Calculated properties

crystal, space group, experiment, functional, volume [Å³ per atom]
CuMnO3F, Imma, -, r2SCAN+U, 9.6
CaIrO3-type magnesium metasilicate, -, MgSiO3 (Pbca): volume = 10.40 Å³/atom (diffraction), DFT-r2SCAN, 8.1
bismuth scandium oxide (BiScO3), C2/m, BiScO3 (C2): volume = 13.73 Å³/atom (diffraction), DFT-r2SCAN, 14.3
ErAgTe2, P-421m, -, r2SCAN+rVV10, 28.6
antifluorite disodium selenide, -, volume = 26.31 Å³/atom (diffraction), r2SCAN+rVV10, 25.6
Ba2TaVO6, I4/mmm, -, r2SCAN+U, 13.3
elemental manganese (Mn), Im-3m, "Mn (I-43m): volume = 12.21 Å³/atom (298 K, diffraction)", DFT-r2SCAN, 14.9
Sr3GdRhO6, R-3c, -, DFT-r2SCAN, 14.4
BiMgO(AsO4), P-1, -, DFT-r2SCAN, 13.3
CdIn4As4Se, R3m, -, r2SCAN+rVV10, 28.2
La3AlCrS7, P21, -, DFT-r2SCAN, 23.0
Hf5BN4, I4/m, -, DFT-r2SCAN, 12.0
Gd4Al4O11, Pm, -, DFT-r2SCAN, 10.8
magnesium hydrogen selenite (Mg(HSeO3)2), P21/c, -, DFT-r2SCAN, 12.1